First-principles data

Compound & Space group & System & experiment & Method & Remark & Result \\
\hline
tetragonal SrAuCuSi2 & I-4m2 & -1.6% axial strain in the [001] direction & - & PET-OMAD-S (machine-learned potential) & without LO-TO splitting & highest optical phonon frequency at Γ 395 cm-1 \\
calcite-type ZnCO3 & - & (11-20) in-plane biaxial strain of -2% & unstrained ZnCO3 (R-3c): volume = 9.39 Å³/atom (diffraction) & PBEsol & - & atomic volume 9 Å³/atom \\
CuCNS & P63mc & -1% biaxial strain in the (10-10) plane & - & optPBE-vdW & - & energy difference ΔE with respect to the unstrained lattice 1.375 meV atom⁻¹; ⟨σ∥⟩ (tension positive) -1.156 GPa \\
NbAu3 & P4/nmm & - & - & HISS & - & theoretical bandgap 0.0 eV \\
cubic ZrPtNi4 & F-43m & - & - & rSCAN & doubtful: it includes the strain energy of another functional's geometry & ΔHf -0.5 eV per atom \\
tetragonal AgZnVO4 & I-4 & (100) biaxial strain, ε∥ = +1.6%, ε⊥ = 0 & - & SevenNet-0 (machine-learned potential) & - & energy difference ΔE with respect to the unstrained lattice 2.954 meV atom⁻¹; ⟨σ∥⟩ (tension positive) 1.799 GPa \\
rhombohedral CsK2Cu3As2 & R-3m & pressure: 2 GPa & - & PBEsol & - & atomic volume 23 Å³/atom \\
trigonal ZnSe & P3m1 & (0001) in-plane biaxial strain of +3% & unstrained ZnSe (F-43m): volume = 22.55 Å³/atom (diffraction) & vdW-DF-cx & - & atomic volume 24 Å³/atom \\
rhombohedral Pb2CdSnS4 & R-3m & - & - & PBEsol & - & ΔHf -0.5 eV per atom \\
orthorhombic RbBeCl3 & Cmc2_1 & +2.4% axial strain in the [001] direction & - & TASK & - & theoretical bandgap 8.9 eV \\
TaTiSi4 & F222 & - & - & optB88-vdW & - & average DOS within approximately ±0.4 eV of the Fermi level 0.305 states/eV per atom \\
corundum-type In2S3 & - & (10-10) in-plane biaxial strain of -0.5% & - & PET-MAD-S 1.6+D3(BJ) (machine-learned potential) & - & energy difference ΔE with respect to the unstrained lattice 0.371 meV atom⁻¹; ⟨σ∥⟩ (tension positive) -0.560 GPa \\
monoclinic Mg2Cd2Te3S & Cm & - & - & r²SCAN & - & atomic volume 31 Å³/atom \\
trigonal MgGeN2 & P3m1 & - & - & PET-MAD-S 1.6 (machine-learned potential) & - & atomic volume 12 Å³/atom \\
rhombohedral Ag2PbCdCl6 & R3 & - & - & r²SCAN & - & maximum phonon frequency at Γ (simulation cell) 245.8 cm-1 \\
ZrTiPd & P4/nmm & -0.8% biaxial strain in the (001) plane & - & MACE-MPA-0 (machine-learned potential) & - & energy difference ΔE with respect to the unstrained lattice 0.666 meV atom⁻¹; ⟨σ∥⟩ (tension positive) -0.741 GPa \\
trigonal TlInS & P3m1 & - & - & PBEsol & - & maximum phonon frequency at Γ (simulation cell) 212.0 cm-1; ΔH_mix relative to In2S (P-3m1) and Tl2S (P-3m1) -9.040 meV atom⁻¹ \\
orthorhombic TaMoCN & Pmn2_1 & - & - & MACE-MPA-0 (machine-learned potential) & - & Hill shear modulus 111.3 GPa; Hill-averaged Young's modulus 286.3 GPa; νH 0.286; longitudinal wave velocity of the polycrystalline aggregate 5.617 km s⁻¹; polycrystalline shear wave velocity 3.076 km s⁻¹; Debye temperature from elastic constants 463.6 K \\
AlB2-type CaSi2 & - & - & - & HISS & - & lowest ω_opt(Γ) (< 0 if imaginary) -123.9 cm-1 \\
Sr2CuO3 & Immm & -1% uniaxial strain along [001] & - & PBEsol & - & lowest ω_opt(Γ) (< 0 if imaginary) 121.2 cm-1 \\
hexagonal SrNiCuSi & P6_3mc & - & - & r²SCAN & - & a-axis lattice constant 4.063 angstrom; length of lattice vector c 10.56 angstrom; ρ 5.235 g cm⁻³; nearest-neighbor distance averaged over all atoms 2.524 angstrom \\
Heusler FeCo2Ge & Fm-3m & +2.4% uniaxial strain along [110], other dimensions held & - & r²SCAN & - & average DOS within approximately ±0.2 eV of the Fermi level 0.155 states/eV per atom; ⟨vF⟩ 9.774 10⁵ m/s; spin polarisation near the Fermi level 99.13 %; largest on-site spin moment 3.153 μ_B; energy difference ΔE with respect to the unstrained lattice 7.158 meV atom⁻¹; tension-positive uniaxial stress 8.047 GPa \\
tetragonal PbSe2 & I4/mcm & (001) in-plane biaxial strain of -0.75% & - & LDA & - & energy difference ΔE with respect to the unstrained lattice 0.896 meV atom⁻¹; ⟨σ∥⟩ (tension positive) -0.761 GPa \\
tetragonal TaMo8 & I4/mmm & - & - & MACE-MPA-0 (machine-learned potential) & - & B0 314 GPa \\